We ran r²SCAN+rVV10 on Tl2SnAs2S6 (P-3) and found that its net magnetic moment is 0.00 μB/atom.
We ran HSE06 on PbBr<sub>2</sub> (R-3m, no. 166) and found that its calculated band gap is 3.42 eV. In experiments on PbBr2 (Pnma), the band gap is 4.1 eV (8 K, two-photon excitation spectroscopy).
When LiMnBO3 (P-6) is calculated with PBEsol, the largest atomic moment is 3.91 μB, the magnetisation is 0.00 T and the lead of parallel spins over the best other order is -52 meV per magnetic atom.
We ran r2SCAN on cubic perovskite RbMgF<sub>3</sub> (Pm-3m, no. 221) and found that its density is 4.14 g/cm³, its energy above competing phases is -33 meV/atom and its cohesive energy is 4.56 eV/atom.
We ran r2SCAN on ZrVF<sub>6</sub> (Fm-3m, no. 225) and found that its calculated band gap is 1.78 eV.
When Na<sub>3</sub>VNF<sub>5</sub> (P1, no. 1) is calculated with r²SCAN+U, the formation energy is -2.66 eV/atom.
When AgCl<sub>9</sub> (P1, no. 1) is calculated with PBE, the formation energy is -0.14 eV/atom.
When CaMgP<sub>2</sub>S<sub>6</sub> (R3, no. 146) is calculated with r2SCAN, the calculated least direct gap is 3.12 eV.
We ran r²SCAN+rVV10 on Cs2AgAuCl6 (P-1) and found that its density is 4.61 g/cm³, its energy above competing phases is 69 meV/atom and its cohesive energy is 2.95 eV/atom.
When Ti<sub>5</sub>Rh<sub>6</sub>Sn<sub>6</sub> (R-3m, no. 166) is calculated with r2SCAN, the volume is 18.9 Å³/atom.
We ran r²SCAN+U on Ca<sub>2</sub>HfMoO<sub>6</sub> (P2<sub>1</sub>/c, no. 14) and found that its density is 6.05 g/cm³ and its energy above competing phases is 10 meV/atom.
We ran r²SCAN+rVV10 on KSbS3 (C2/c) and found that its formation energy is -0.56 eV/atom.
When CsTl<sub>4</sub>I<sub>5</sub> (R-3m, no. 166) is calculated with r²SCAN+rVV10, the density is 6.79 g/cm³, the energy above competing phases is 18 meV/atom and the cohesive energy is 2.67 eV/atom.
When Hg<sub>3</sub>AlAsTe<sub>3</sub> (R3m, no. 160) is calculated with HSE06, the calculated band gap is 0.56 eV.
We ran r2SCAN on LiSmO<sub>2</sub> (C2/m, no. 12) (remark: 4f moments left out) and found that its net magnetic moment is 0.00 μB/atom.
When CdNi<sub>2</sub>O<sub>3</sub> (P-3m1, no. 164) is calculated with r²SCAN+U, the density is 7.42 g/cm³ and the energy above competing phases is 58 meV/atom.